Simulation summary

[PET-OMat-S (machine-learned potential)] FePd2Se2 (Ibam), -0.8% uniaxial strain along [010]: volume per atom = 16 Å³/atom
[CHGNet 0.3.0 (machine-learned potential)] ZrNi2Si2 (I4/mmm, no. 139), +1% biaxial strain parallel to (001): volume per atom = 14 Å³/atom [experimental value: unstrained ZrNi2Si2 (I4/mmm): volume = 13.61 Å³/atom (diffraction)]
[optB88-vdW] ScTa5 (P-62m), at 1 GPa: volume per atom = 19 Å³/atom
[HSE06 hybrid DFT] ZrPt2Sn (P42/mmc, no. 131): volume per atom = 19 Å³/atom